Q: What does BLYP give for a (010)-oriented surface of Mg2ZnSi (Amm2, orthorhombic) (7.8 Å slab) (remark: doubtful: it includes the strain energy of another functional's geometry)?
A: The specific surface energy is 0.6 J m-2.

Task: estimate the LDA result for Mo3Ru2Ni (P-6m2, hexagonal).
Answer: near-Fermi-level density of states (DOS, window half-width ≈ 0.4 eV) 0.906 states/eV per atom

Q: What does r2SCAN give for a (11-20)-oriented surface of BaAgP (P63/mmc, hexagonal) (11.1 Å slab)?
A: The calculated smallest direct gap is 0.524 eV.

Task: estimate the r2SCAN result for the neutral point defect V_Sc in ScZn2 (P63/mmc, hexagonal) (calculated in a cell of 36 atoms).
Answer: average outward movement of the atoms coordinating the defect site -0.027 angstrom and max. displacement of host atoms 0.349 angstrom

Q: What does HSE06 give for Ag2In2SSe3 (C2, monoclinic)?
A: The calculated density is 5.422 g cm⁻³, the average nearest-neighbor distance is 2.550 angstrom, the cell parameter a is 13.18 angstrom, the b-axis length is 6.130 angstrom, the unit-cell parameter c is 6.075 angstrom and the ∠(a, c) of the conventional cell is 117.0 degrees.

Q: What does PBEsol give for the point defect Os_Ru in Ru2B3 (P63/mmc, hexagonal) (sublattice concentration 1/16)?
A: The near-Fermi-level density of states (DOS, window half-width ≈ 0.4 eV) is 0.208 states/eV per atom.

Task: estimate the r2SCAN result for strontium monofluorophosphate (P21/c, monoclinic).
Answer: cell parameter a 6.707 angstrom, b-axis length 7.117 angstrom, unit-cell parameter c 8.724 angstrom and ∠(a, c) of the conventional cell 128.3 degrees
Measurements on it find a = 6.717, b = 7.118, c = 8.67 Å (293 K, powder X-ray diffraction, on the paper's own axes).

Task: estimate the r2SCAN result for a (110)-oriented surface of TiMnRuAl (F-43m, cubic) (8.4 Å slab) (remark: doubtful).
Answer: magnetic moment 0.7 μB/atom

Q: What does r2SCAN give for Zr substituting for Hf in Hf2Nb2Ti3C7 (R-3m) (16.7% Zr)?
A: The near-Fermi-level density of states (DOS, window half-width ≈ 0.4 eV) is 0.204 states/eV per atom.

Task: estimate the r2SCAN result for a (11-20)-oriented surface of Sc4GaGeC2 (P-6m2, hexagonal) (8.2 Å slab) (remark: doubtful).
Answer: near-Fermi-level density of states (DOS, window half-width ≈ 0.2 eV) 0.310 states/eV per atom

Task: estimate the r2SCAN+rVV10 result for cesium manganese tribromide (P63/mmc, hexagonal) (remark: not the ground state).
Answer: volume 32 A^3/atom
Experiment gives it a volume of 32.76 Å³/atom (diffraction).

Task: estimate the HSE06 result for the point defect Ag_In (site 1 of 2) in Ti2In5 (P4/mbm, tetragonal) (sublattice concentration 1/20).
Answer: substitution energy E_sub 0.6 eV

Task: estimate the HSE06 result for B5P2AsSb2 (P1, triclinic).
Answer: hole effective mass mh* harmonically averaged over directions 0.320 m0, G_VRH 129.8 GPa, Young's modulus E in the Hill approximation 297.1 GPa, VRH Poisson's ratio 0.145, estimated Vickers hardness (empirical correlation) 19.59 GPa and polycrystalline longitudinal elastic wave velocity vl 7.846 km s⁻¹

Task: estimate the r2SCAN result for a (101)-oriented surface of Fe5Pt4Pd (P4/mmm, tetragonal) (10.6 Å slab).
Answer: near-Fermi-level density of states (DOS, window half-width ≈ 0.2 eV) 0.583 states/eV per atom, degree of spin polarisation around EF -47.94 % and max. atomic spin moment ms 3.427 μ_B

Task: estimate the BEEF-vdW result for a neutral Fe vacancy in Zr4FeCo (I422) (24-atom cell, from the pure elements) (remark: doubtful: it includes the strain energy of another functional's geometry).
Answer: defect formation enthalpy ΔHf 1.6 eV

Q: What does r2SCAN give for the point defect In_Si in HfWSi (Pnma, orthorhombic) (sublattice concentration 1/8)?
A: The cell parameter a is 6.965 angstrom, the b-axis length is 3.517 angstrom, the unit-cell parameter c is 8.244 angstrom, the average nearest-neighbor distance at the 9-coordinate dopant site is 2.789 angstrom and the relative change in mean atomic volume is 2.377 %.